Calculated properties

1. InBe₂Si₂N₅ [P2₁]: r2SCAN meta-GGA calculated band gap 3.90 eV
2. Cr₂InSi (chromium indium silicide) [Amm2]: r2SCAN meta-GGA formation energy 0.16 eV per atom
3. Mn₂TiWO₆ (manganese titanium tungsten oxide) [P1]: r2SCAN+U largest atomic moment 4.15 μB, magnetisation 0.82 T, lead of parallel spins over the best other order -58 meV per magnetic atom
4. gamma-InSe [R3m]: HSE06 hybrid DFT calculated least direct gap 1.15 eV, calculated band gap with spin-orbit coupling 1.12 eV; vs lab value: smallest direct gap = 1.35 eV (rhombohedral), band gap = 1.26 eV (300 K, Photoluminescence)
5. Hf₂Si₃Bi₂ [Pmmn], non-spin-polarized: r2SCAN+rVV10 volume 21.7 Å³ per atom
6. Ti₇Ge (titanium germanide) [Pmmn]: r2SCAN meta-GGA formation energy -0.21 eV per atom
7. Y₂Ti₂Si₃ (yttrium titanium silicide) [C2/c]: r2SCAN meta-GGA density 4.45 g/cm³, states at Fermi level 0.60 per eV per atom
8. CsAgMoS₄ (cesium silver molybdenum sulfide) [P2]: HSE06 hybrid DFT calculated least direct gap 1.98 eV